Computed values

L21 Ni₂HfSn / B3LYP / volume: 15.7 Å³/atom; vs experimental value: volume = 15.19 Å³/atom (diffraction)
Zr2InC MAX phase (P63/mmc) / PBE+D3 / volume: 18.0 Å³/atom
NaBO2 (R-3c) / AM05 / volume: 11.2 Å³/atom; vs experimental value: volume = 11.08 Å³/atom (diffraction)
LuPd3 (Pm-3m) / BLYP / volume: 18.1 Å³/atom; vs experimental value: volume = 16.35 Å³/atom (diffraction)
Rb₃Sb₂Br₉ (P-3m1) / r²SCAN+D3 / volume: 35.9 Å³/atom; vs experimental value: volume = 37.89 Å³/atom (diffraction)
Nd₂Te₃ (Pnma) / optB86b-vdW / volume: 32.2 Å³/atom; vs experimental value: volume = 31.72 Å³/atom (153 K, diffraction)
chalcopyrite AgInSe₂ (I-42d) / DFT (r2SCAN) / volume: 28.1 Å³/atom; vs experimental value: volume = 27.00 Å³/atom (diffraction)
CeS (Fm-3m) / r²SCAN+D3 / volume: 24.1 Å³/atom; vs experimental value: volume = 24.11 Å³/atom (diffraction)
CoSn-type RhPb / optB88-vdW / volume: 21.6 Å³/atom; vs experimental value: volume = 20.61 Å³/atom (diffraction)
Heusler Pd₂HfAl (Fm-3m) / AM05 / volume: 16.0 Å³/atom
rhombohedral S (R-3) / r²SCAN0 / volume: 25.8 Å³/atom; vs experimental value: volume = 23.56 Å³/atom (183 K, diffraction)
diamond cubic Si (Fd-3m) / r²SCAN-L / volume: 20.0 Å³/atom; vs experimental value: volume = 20.02 Å³/atom (298 K, diffraction)
rock-salt EuSe (Fm-3m) / vdW-DF-cx / volume: 27.0 Å³/atom; vs experimental value: volume = 29.66 Å³/atom (diffraction)
Tl₃TaS₄ (I-43m) / LAK / volume: 31.1 Å³/atom; vs experimental value: volume = 28.20 Å³/atom (diffraction)
RhSn₂ (I4/mcm) / HSEsol / volume: 18.9 Å³/atom; vs experimental value: volume = 19.25 Å³/atom (diffraction)
KNb₃O₈ (Cmcm) / PBE+D3 / volume: 15.2 Å³/atom; vs experimental value: volume = 14.91 Å³/atom (diffraction)
EuOs₄Sb₁₂ (Im-3) / PBE0 / volume: 23.7 Å³/atom
A15 Zr₃Au / hybrid DFT (HSE06) / volume: 20.8 Å³/atom; vs experimental value: volume = 20.64 Å³/atom (diffraction)
sulvanite-type Cu₃NbS₄ / BEEF-vdW / volume: 21.7 Å³/atom; vs experimental value: volume = 20.80 Å³/atom (294 K, diffraction)
Ga2Sn2S5 (Pna21) / HSEsol / volume: 23.1 Å³/atom; vs experimental value: volume = 23.33 Å³/atom (diffraction)
KH (Fm-3m) / rVV10 / volume: 21.8 Å³/atom; vs experimental value: volume = 23.15 Å³/atom (diffraction)
EuCdGeS4 (Ama2) / PBE0 / volume: 24.6 Å³/atom
cubic RbBH₄ (F-43m) / MS2 / volume: 13.8 Å³/atom
Ni3Sn-type Mg₀.₇₅Cd₀.₂₅ / BEEF-vdW / volume: 22.4 Å³/atom